First-principles data

At the r²SCAN level, the (112) surface of La2Pd4GaGe3 (space group P-4m2) (remark: on (112), S next to La, H to La and Pd) shows a barrier to splitting adsorbed H2S in r2SCAN of 0.18 eV and a transition-state energy for splitting H2S in r2SCAN of -0.506 eV.

According to rev-vdW-DF2, In₃Te₄ (space group P3̄m1, #164) has a net moment of 0.00 μB/atom.

According to r²SCAN, MgSnB₂O₆ (space group R3̄, #148) has a volume of 9.6 Å³/atom. Measurements on it find a volume of 9.55 Å³/atom (diffraction).

At the HSE06+D3 level, GaSmTe₂ (space group R3̄m, #166) (remark: 4f moments left out) shows a net moment of 0.00 μB/atom.

According to GGA-PBEsol, fcc palladium has a volume of 14.6 Å³/atom. Experimentally, it has a volume of 14.71 Å³/atom (diffraction).

At the r²SCAN level, Si₂CN₄ (space group Aea2, #41) shows an energy of formation of -0.77 eV/atom.

According to r²SCAN+rVV10, BiCu₂BaSb (space group P4/nmm, #129) has a shear modulus of 29 GPa and a Young's modulus of 74 GPa.

According to r²SCAN+rVV10, Mg₅SeS₄ (space group R3̄m, #166) has a density of 3.03 g/cm³, an energy above competing phases of 8 meV/atom and a cohesive energy of 4.05 eV/atom.

At the r²SCAN+rVV10 level, Nb₆TlSe₈ (space group P3̄, #147) shows a computed band gap of 0.00 eV.

According to r²SCAN, the (101̄0) facet of Bi₉LiSi₆O₂₆ (space group P3, #143) has a surface energy of 0.76 J/m2.

At the r²SCAN+rVV10 level, Sc₅CN₄ (space group I4/m, #87) shows a net moment of 0.00 μB/atom.

According to HSEsol, zinc-blende PbTe (space group F-43m) (no spin) has a computed band gap of 0.81 eV. When PbTe (phase not stated) is measured, the band gap is 0.31 eV (300 K, at L point).

According to r²SCANh, Al₂AuMg₂₈CuO₃₂ (space group Cmmm, #65) has a net moment of 0.00 μB/atom.

At the r²SCAN level, the (010) facet of WBa₂O₃F₄ (space group Cc, #9) shows a surface energy of 0.49 J/m2.

According to r²SCAN, Ca₃NCl₃ (space group I4₁32, #214) has a bulk modulus of 39 GPa.

According to r²SCAN, Zn₂OS (space group I4̄2d, #122) has a bulk modulus of 108 GPa.

At the r²SCAN level, the (001) facet of Au₄Cu₃ (space group I4/mmm, #139) shows a surface energy of 0.86 J/m2.

According to HSE, MoLaO₄ (space group P2₁/c, #14) has a computed least direct gap of 1.61 eV, a density of 6.22 g/cm³ and an energy above competing phases of 84 meV/atom.

At the r²SCAN level, Sc3Fe4Ge4 (space group Immm) shows an energy of formation of -0.49 eV/atom.

At the r²SCAN level, indium oxide (In₂O₃) (space group Pnma, #62) shows a density of 7.78 g/cm³, an energy above competing phases of 223 meV/atom and a cohesive energy of 4.29 eV/atom. When In2O3 (Ia-3) is measured, the cohesive energy is 4.46 eV per atom (heats of formation). When In2O3 (bcc, Ia-3) is measured, the density is 7.18 g/cm³.

According to r²SCAN+U, α-CoV2O6 (space group C2/m) has a bulk modulus of 60 GPa.

At the a search for surface states (r²SCAN+rVV10) level, chalcopyrite copper aluminum ditelluride (remark: may differ on a face or cut of like energy) shows a computed reach of empty surface states into the gap of 0.64 eV, a computed reach of filled surface states into the gap of 0.00 eV and a computed part of the gap that surface states fill of 0.64 eV.

According to r²SCAN, ZnHf6N4 (space group Cmcm) has an energy of formation of -1.46 eV/atom.

At the r²SCAN level, potassium tetrasilicate (K₂Si₄O₉) (space group P1̄, #2) shows a volume of 15.8 Å³/atom. In the lab, K2Si4O9 (P63/m) shows a volume of 12.00 Å³/atom (diffraction).